Calculated properties

r2SCAN+rVV10 gives Ba2GePdSi2 (Pmm2) a total magnetic moment per atom of 0.00 μB per atom. G₀W₀@r2SCAN (with r2SCAN's spin-orbit coupling added) predicts that CaYAlO4 (Cmcm) has a theoretical lowest direct G₀W₀ quasiparticle gap including SOC of 5.94 eV and a lowest direct bandgap relative to the fundamental bandgap (one-shot GW with spin-orbit interaction) of 0.00 eV. r2SCAN+rVV10 gives a neutral S-site vacancy (V(S)) in ordered SrTe0.4S0.6 (R-3m) (S-rich) a formation enthalpy of 5.36 eV. r²SCAN predicts that TiMn2Co4Sb3 (P42/nmc) has a cell volume per atom of 15.3 Å^3/atom. r2SCAN+rVV10, with faces that a learned potential relaxed and DFT didn't gives Rh2O3(II)-type In2O3 a nanoparticle formation energy ΔEf at a size of 5 nm, using slab models relaxed only with a machine-learned interatomic potential of -1.728 eV per atom. r²SCAN gives Y3Zr2PbSn2 (Cmcm) a compression modulus of 80 GPa. r2SCAN+rVV10 gives Mg2HgSe3 (Cc) a theoretical Eg^dir of 1.73 eV. HSE gives S3SiZn (P-1) a heat of formation of -0.78 eV per atom. r²SCAN predicts that B16IrRu7 (Pmm2) has a heat of formation of -0.29 eV per atom. r²SCAN predicts that the Ge6Ni6P (010) surface (Pmn2_1) (ISPIN = 1) has a surface energy of 0.96 J m-2. HSE predicts that C41Si39 (Pm) has a theoretical energy gap of 2.80 eV. r²SCAN gives the As2Mn (110) surface (Pa-3) a surface energy of 0.84 J m-2. r²SCAN predicts that the (0001) surface of Sc5Pd4Pt5ZnSn4 (P3m1) has a surface energy of 1.28 J m-2. r²SCAN predicts that 3R-AgNiO2 (R-3m) (remark: the magnetic order is undecided) has a highest magnetic moment on any atom of 0.98 μ_B, a volume magnetization μ0M of 0.26 T, a modulus of the electron spin polarization P(EF) of 100 % and a lowest energy among non-FM spin configurations, referenced to FM of 1 meV per magnetic atom. In experiments on AgNiO2 (2H hexagonal, charge-ordered sqrt3 x sqrt3 cell, P6322), the ordered moment is 1.522 μB (for Ni, 4 K, neutron powder diffraction). r²SCAN gives Ir3ScSn2 (P6/mmm) a compression modulus of 173 GPa. r2SCAN+rVV10 gives K8HC13O(OH)7 (P-1) a cell volume per atom of 12.4 Å^3/atom. r2SCAN+rVV10 gives B6CsN6O6Ti12 (P-62m) a total magnetic moment per atom of 0.00 μB per atom. r2SCAN+rVV10 predicts that the ordered Ba1.5Sr0.5C3 (001) surface (Cm) (remark: may be polar) has a surface energy of 0.65 J m-2. r²SCAN gives the Th3P4-type As4Pa3 (211) surface a surface energy of 1.15 J m-2. r²SCAN predicts that Mo2O4Rb (P2_1/m) has a compression modulus of 94 GPa. an optimally tuned hybrid (PBE-based, with a spin-orbit correction) predicts that CdSb2O6 (P321) has an excess of the minimum direct energy gap over Eg as predicted by the optimally tuned hybrid of 0.08 eV. r2SCAN+rVV10 gives GaNaSe4TeZn3 (P2_12_12_1) a mass per unit volume of 5.17 g/cm^3, an energy relative to the most stable decomposition products of 47 meV/atom and a cohesive energy (E_coh) of 3.05 eV per atom. r²SCAN predicts that the (101) surface of ZrCoNiGaAl4 (I4mm) has a surface energy of 1.87 J m-2. r²SCAN predicts that the ThCr2Si2-type Ir2LuSi2 (001) surface (another cut of the same face) has an electron work function of 2.87 eV.